Simulation summary

Formula, Space group, Case, experiment, Theory, Remark, Result
V5IrSi2, "P-4m2, tetragonal", -, -, HISS+SOC, -, N(E) within ~0.2 eV of EF 0.467 states/eV per atom
Ge3Si2C, "Cm, monoclinic", -, -, optB88-vdW, -, N(E) within ~0.2 eV of EF 0.076 states/eV per atom
Zr2TaTe6, C2/m, +1.5% shear strain between [100] and [010], -, OFR2, -, N(E) within ~0.2 eV of EF 0.465 states/eV per atom
Ni, Fm-3m, -1.5% uniaxial strain along [111], "unstrained Ni (Fm-3m): ordered moment 0.62 μB (for Ni, neutron scattering)", DFT (r2SCAN), -, N(E) within ~0.2 eV of EF 1.295 states/eV per atom; average band velocity magnitude at EF 3.376 10⁵ m/s; DOS spin polarization near EF -78.15 %; highest spin magnetic moment among all atomic sites 0.734 Bohr magnetons; strain-induced change in total energy 2.841 meV/atom; stress along the uniaxial loading direction (positive for tension) -5.521 GPa
Y3PSb2, "P-3m1, trigonal", (0001) plane strained biaxially by -0.75%, -, rev-vdW-DF2, -, N(E) within ~0.2 eV of EF 0.176 states/eV per atom
Hf4Ti2SiGe3, "Amm2, orthorhombic", +2.4% strain applied along the [100] axis, -, DFT (PBEsol), -, N(E) within ~0.2 eV of EF 0.905 states/eV per atom; strain-induced change in total energy 5.485 meV/atom; stress along the uniaxial loading direction (positive for tension) 4.077 GPa
ScAg5As, "P4/mmm, tetragonal", (001) plane strained biaxially by +2%, -, SCAN+rVV10, -, N(E) within ~0.2 eV of EF 0.460 states/eV per atom
Ta2MoSe4Te2, "P3m1, trigonal", -, -, DFT (LDA), -, N(E) within ~0.2 eV of EF 0.630 states/eV per atom
Ti2Rh, "I4/mmm, tetragonal", at 2.5 gigapascals, -, hybrid DFT (HSE06), -, N(E) within ~0.2 eV of EF 0.315 states/eV per atom; average band velocity magnitude at EF 5.689 10⁵ m/s
ZnMnSi, "P4/nmm, tetragonal", -, -, PBEsol+SOC, not the ground state, N(E) within ~0.2 eV of EF 0.499 states/eV per atom; highest spin magnetic moment among all atomic sites 1.871 Bohr magnetons; maximum magnitude of the site-projected orbital moment 0.018 Bohr magnetons
ZrTi2NiSi4, "Pm, monoclinic", (001) plane strained biaxially by -2.4%, -, DFT (PBEsol), -, N(E) within ~0.2 eV of EF 0.582 states/eV per atom; strain-induced change in total energy 10.31 meV/atom; average in-plane stress (tensile positive) -4.420 GPa
Sr3Zn, "P4/mmm, tetragonal", "(001) in-plane biaxial strain of +3%, no out-of-plane cell relaxation", -, DFT (PBEsol), -, N(E) within ~0.2 eV of EF 0.969 states/eV per atom; average band velocity magnitude at EF 3.309 10⁵ m/s; strain-induced change in total energy 7.549 meV/atom; average in-plane stress (tensile positive) 1.139 GPa
fluorite-type PtAl2, Fm-3m, -, -, hybrid DFT (HSE06), -, N(E) within ~0.2 eV of EF 0.320 states/eV per atom; average band velocity magnitude at EF 12.28 10⁵ m/s
Pr2O2S, "P-3m1, trigonal", -, -, DFT (PBEsol), -, N(E) within ~0.2 eV of EF 2.527 states/eV per atom; DOS spin polarization near EF 100 %; highest spin magnetic moment among all atomic sites 1.848 Bohr magnetons
Pd7Al, "Fm-3m, cubic", -, -, hybrid DFT (HSE06), -, N(E) within ~0.2 eV of EF 0.901 states/eV per atom
VPd5Si, "P4/mmm, tetragonal", same cell size and shape as TiPd5Si, -, DFT (LDA), -, N(E) within ~0.2 eV of EF 0.809 states/eV per atom; DOS spin polarization near EF 85.97 %; highest spin magnetic moment among all atomic sites 1.296 Bohr magnetons
B20 CrGe, P213, spins tetrahedral, -, DFT (r2SCAN), -, N(E) within ~0.2 eV of EF 0.587 states/eV per atom; highest spin magnetic moment among all atomic sites 2.556 Bohr magnetons
PdPt2NiGe2, "P3m1, trigonal", +3% strain applied along the [1-100] axis, -, DFT (PBEsol), -, N(E) within ~0.2 eV of EF 0.419 states/eV per atom; strain-induced change in total energy 5.320 meV/atom; stress along the uniaxial loading direction (positive for tension) 3.782 GPa
Sc4Sb2BiP, "P-3m1, trigonal", -, -, DFT (r2SCAN), -, N(E) within ~0.2 eV of EF 0.210 states/eV per atom; Hill shear modulus 45.26 GPa; isotropic Young's modulus in the Voigt–Reuss–Hill (VRH) scheme 113.2 GPa; elastic stiffness constant C11 120.3 GPa; elastic stiffness constant C12 44.93 GPa; elastic stiffness constant C13 55.48 GPa
Cd2SnGeAs4, "I-42m, tetragonal", -, -, DFT (r2SCAN), -, N(E) within ~0.2 eV of EF 0.068 states/eV per atom
Mn2AlB2 MAB phase, -, (100) plane strained biaxially by +1.2%, "unstrained Mn2AlB2 (Cmmm): ordered moment 0.71 μB (for Mn, 1.6 K, neutron powder diffraction)", DFT (PBEsol), -, N(E) within ~0.2 eV of EF 0.528 states/eV per atom; DOS spin polarization near EF 36.46 %; highest spin magnetic moment among all atomic sites 0.442 Bohr magnetons; strain-induced change in total energy 2.830 meV/atom; average in-plane stress (tensile positive) 4.117 GPa
Mo3Co3Cu, "R3m, rhombohedral", at 16 gigapascals, -, DFT (r2SCAN), -, N(E) within ~0.2 eV of EF 0.716 states/eV per atom; DOS spin polarization near EF -17.56 %; highest spin magnetic moment among all atomic sites 1.629 Bohr magnetons
AuCu3, I4/mmm, "+4.5% uniaxial strain along [001], other dimensions held", -, HLE17, -, N(E) within ~0.2 eV of EF 0.257 states/eV per atom; average band velocity magnitude at EF 12.20 10⁵ m/s
Hf2AlO, "P63/mmc, hexagonal", -, -, DFT (r2SCAN), -, N(E) within ~0.2 eV of EF 0.459 states/eV per atom; Hill shear modulus 96.96 GPa; isotropic Young's modulus in the Voigt–Reuss–Hill (VRH) scheme 242.2 GPa; elastic stiffness constant C11 289.5 GPa; elastic stiffness constant C12 78.01 GPa; elastic stiffness constant C13 117.3 GPa
Ta4IrCd3, "Pmmm, orthorhombic", -, -, DFT (r2SCAN), -, N(E) within ~0.2 eV of EF 0.471 states/eV per atom
ZrTiNi2Au2Al2, "P3m1, trigonal", -, -, DFT (LDA), -, N(E) within ~0.2 eV of EF 0.507 states/eV per atom
Sc2Ti3N4, "P-3m1, trigonal", (0001) plane strained biaxially by +1%, -, DFT (r2SCAN), -, N(E) within ~0.2 eV of EF 0.411 states/eV per atom; strain-induced change in total energy 3.129 meV/atom; average in-plane stress (tensile positive) 4.819 GPa
CdSr2PtO5, "Immm, orthorhombic", -, -, vdW-DF2, -, N(E) within ~0.2 eV of EF 0.254 states/eV per atom
Pt2Si3, "P63/mmc, hexagonal", "[11-20] axis strained by +1%, remaining dimensions unchanged", -, AM05, -, N(E) within ~0.2 eV of EF 0.298 states/eV per atom
Y4Po3Te, "Pm-3m, cubic", -, -, DFT (r2SCAN), -, N(E) within ~0.2 eV of EF 0.603 states/eV per atom
CoNi5Ti, "I4mm, tetragonal", -, -, DFT (PBEsol), -, N(E) within ~0.2 eV of EF 1.403 states/eV per atom; DOS spin polarization near EF -53.75 %; highest spin magnetic moment among all atomic sites 1.645 Bohr magnetons
Hf3S4SeTe, "P3m1, trigonal", -, -, DFT (LDA), -, N(E) within ~0.2 eV of EF 0.186 states/eV per atom